Simulation summary

1. F<sub>6</sub>Rb<sub>2</sub>Si (Fm-3m): PET-MAD-S 1.6 (machine-learned potential) cell volume per atom 16.5 Å³/atom
2. wurtzite BN: non-SCC DFTB (tight binding) cell volume per atom 6.4 Å³/atom; vs experiment: BN (F-43m): volume = 5.91 Å³/atom (diffraction)